First-principles data

At the MACE-MPA-0+D3(BJ) (machine-learned potential) level, YTaO4 [I-4m2] shows a volume of 15.0 Å³/atom. Experiment gives YTaO4 (P2/c) a volume of 12.25 Å³/atom (diffraction).
At the PBEsol level, triclinic K8TiPbO8 [P1, #1] shows a volume of 19.7 Å³/atom.
At the PET-OMat-S (machine-learned potential) level, FeNi6 [C2/m] shows a volume of 10.9 Å³/atom.
At the MACE-MPA-0+D3(BJ) (machine-learned potential) level, monoclinic Bi3AsSe6 [Cm, #8] shows a volume of 27.0 Å³/atom.